- NbBC (space group Cmcm, #63): r²SCAN net magnetization 0.00 μ_B/atom
- BeSi30N40 (space group Pm, #6): r²SCAN net magnetization 0.00 μ_B/atom
- NaPb2BiSe2S2 (space group R-3m, #166), neutral Pb vacancy (V_{Pb}), Pb-rich regime: r²SCAN+rVV10 energy of formation 2.76 eV
- Ag2CdSnTe3S (space group Cm, #8): HSE calculated band-gap energy 0.66 eV
- BeCN2 (space group P21/c, #14): r²SCAN density ρ 2.70 g/cm3, decomposition energy ΔE_d (compound minus competing phases) 7 meV/atom, cohesive energy (E_coh) 5.84 eV atom⁻¹
- Ca2PaN3 (space group C2/c, #15): r²SCAN calculated band-gap energy 1.86 eV
- Tl3Sb3O11 (space group R-3, #148): r²SCAN rigidity modulus 49 GPa, Young's modulus 131 GPa
- Sc3AsTe (space group P4/nmm, #129): r²SCAN mean atomic volume 22.1 Å³/atom
- Cu3Rh2IrO6 (space group C2/m, #12): r²SCAN formation energy from the elements -0.72 eV atom⁻¹
- ordered Ga0.5Al0.5Te (space group I4/mcm, #140): r²SCAN+rVV10 density ρ 5.18 g/cm3, cohesive energy (E_coh) 3.26 eV atom⁻¹
- double perovskite Sr2MgTeO6 (space group I4/m, #87): r²SCAN mean atomic volume 12.4 Å³/atom
- GaS (space group C2/m): r²SCAN+rVV10 formation energy from the elements -0.74 eV atom⁻¹; vs lab value: GaS (P63/mmc): formation enthalpy = -210 kJ/mol (298 K)